Simulation summary

MgZnSe2 (space group P3m1) / PET-OMat-S+D3(BJ) (machine-learned potential) / bulk modulus 55 GPa
SnGeSe4 (space group P-3m1), point defect In_Sn, substituted fraction x = 1/4 / vdW-DF (remark: doubtful: it includes the strain energy of another functional's geometry) / substitution energy 0.30 eV
(100)-oriented zircon-type YVO4 surface, t_film = 3.6 Å / optB86b-vdW / ionization potential 7.16 eV
Al / GGA-PBE / volume 16.5 Å³/atom [lab value: volume 16.41 Å³/atom (diffraction)]
B6P5As (space group Cm), point defect C_P (site 4 of 5), substituted fraction x = 1/15 / r²SCAN / lattice constant a 10.63 Å / lattice constant b 3.204 Å / lattice constant c 9.076 Å / mean distance from the doped site to its 4 nearest neighbours 1.712 Å / change in volume per atom -2.669 %
In2GaB3N3P3 (space group P31m) / PBE+D3(BJ) (remark: doubtful: the gap is so narrow that the bands may be crossed or inverted) / theoretical band gap 0.07 eV
(110)-oriented B3 MgO surface, t_film = 8.0 Å / PET-OMAD-S (machine-learned potential) / surface energy 1.44 J/m2 [lab value: MgO (Fm-3m): mean surface energy 1.04 J/m² (powder, smoke particles, heat of solution)]
BaCu2As2 (space group I4/mmm), (101) surface, 7.9 Å film / SevenNet-0 (machine-learned potential) / surface energy 0.38 J/m2
TaNbN (space group P31m) / r²SCAN / density of states within about 0.4 eV of the Fermi level 0.369 states/eV per atom
NiSi3P4 (space group Fmm2), neutral point defect Li_i, (110) biaxial strain ε = +0.75%, 32-atom cell, relative to the pure elements / GGA-PBEsol / formation energy 0.33 eV
(001)-oriented beta-FeB surface (space group Pnma), t_film = 4.0 Å / GGA-PBE / density of states within about 0.2 eV of the Fermi level 0.375 states/eV per atom / spin polarisation near the Fermi level -40.76 % / largest spin moment on one atom 2.337 μB
YBa2Cu3O7 (space group Pmmm) / LDA (remark: doubtful) / density of states within about 0.4 eV of the Fermi level 0.429 states/eV per atom
TiCo2Hg (space group Fm-3m), (110) surface, 4.3 Å film / LDA / work function 4.69 eV
(100)-oriented HfWTe8 surface (space group P422), t_film = 6.6 Å / RPBE / surface energy 0.07 J/m2
La2Sb (space group I4/mmm), point defect Ge_Sb, 25% Ge doping, +1.6% biaxial strain in the (001) plane / GGA-PBEsol / density of states within about 0.4 eV of the Fermi level 1.177 states/eV per atom
CaBe2Ge2 (space group P4/nmm) / r²SCAN / density of states within about 0.2 eV of the Fermi level 0.162 states/eV per atom